| compound | symmetry | system | method | remark | result | experimental value |
|---|---|---|---|---|---|---|
| MgCr2O4 | Fd-3m | - | MACE-MPA-0 (machine-learned potential) | not the ground state | average volume per atom 11 A^3/atom | volume 10.32 Å³/atom (293 K, diffraction) |
| ScInN2 | P2/m | - | PBEsol | - | enthalpy of formation -1.0 eV per atom | - |
| AlGaCl$_6$ | - | Ga-site Pb in a sheet, 1 in 4 | PBE+D3 | - | net spin magnetisation per cell 1 μB; maximum site-projected spin moment 0.215 μB | - |
| Ru | - | (111) film, about 11 Å thick, with Rh for the outermost Ru | PBEsol | - | workfunction 5.1 eV | - |
| ZrMoN$_2$ | P$\bar{6}$m2 | - | PBEsol | - | electronic DOS in a window of about ±0.2 eV centered on the Fermi energy 0.532 states/eV per atom | - |
| BaSrTi2O6 | Pm | neutral O vacancy (site 1 of 4), 30-atom cell, from the pure elements | PBEsol | - | defect formation enthalpy ΔH$_f$ 5.3 eV | - |
| cobalt aluminide | P4/mmm | Al-site Zn, under -2% of biaxial strain in the (001) plane, 1 in 16 | PBEsol | - | electronic DOS in a window of about ±0.4 eV centered on the Fermi energy 0.435 states/eV per atom | - |
| praseodymium | Fm$\bar{3}$m | - | PBEsol | - | a 4.494 Å; theoretical density 10.31 g/cm3; mean distance to the closest neighbouring atom 3.178 Å; shortest interatomic contact 3.178 Å | Pr (dhcp, P63/mmc): density 6.782 g/cm³ (298 K) |
| MgZn$_5$O$_6$ | P31m | O-site F (site 2 of 3), 1 in 18 | SevenNet-0 (machine-learned potential) | - | ΔE$_{sub}$ 0.1 eV | - |
| TiSiC$_2$ | P6$_3$mc | - | PBEsol | - | calculated minimum direct band gap 1.167 eV | - |
| In$_2$SeS | P2$_1$/m | ultrathin sheet, 1 layer | PET-MAD-S 1.6+D3(BJ) (machine-learned potential) | - | cleaving energy 0.4 J m-2 | - |
| CuIn$_5$Se$_8$ | F$\bar{4}$3m | neutral In vacancy (4-fold site), 28-atom cell | r²SCAN | - | electronic DOS in a window of about ±0.4 eV centered on the Fermi energy 0.577 states/eV per atom | - |
| cesium tin(IV) iodide double perovskite(111) surface | - | 7.0 Å film | LDA | - | ionisation energy 6.0 eV | Cs2SnI6 (Fm-3m): ionisation energy 5.94 eV (powder, 300 K, UPS) |
| HfTaSe4 | P2/m | sheet, 2 layers | PBE+D3(BJ) | - | mean distance to the closest neighbouring atom 2.616 Å; thickness excluding van der Waals radii 9.391 Å; avg. interlayer spacing 6.099 Å | - |
| Hf4AlN3 | P63/mmc | C substituting for N (site 1 of 2), 5.56% C | PBEsol | - | electronic DOS in a window of about ±0.4 eV centered on the Fermi energy 0.211 states/eV per atom | - |
| In$_2$Ga$_2$N$_3$As | Cm | - | LAK | doubtful: it includes the strain energy of another functional's geometry | enthalpy of formation 0.0 eV per atom | - |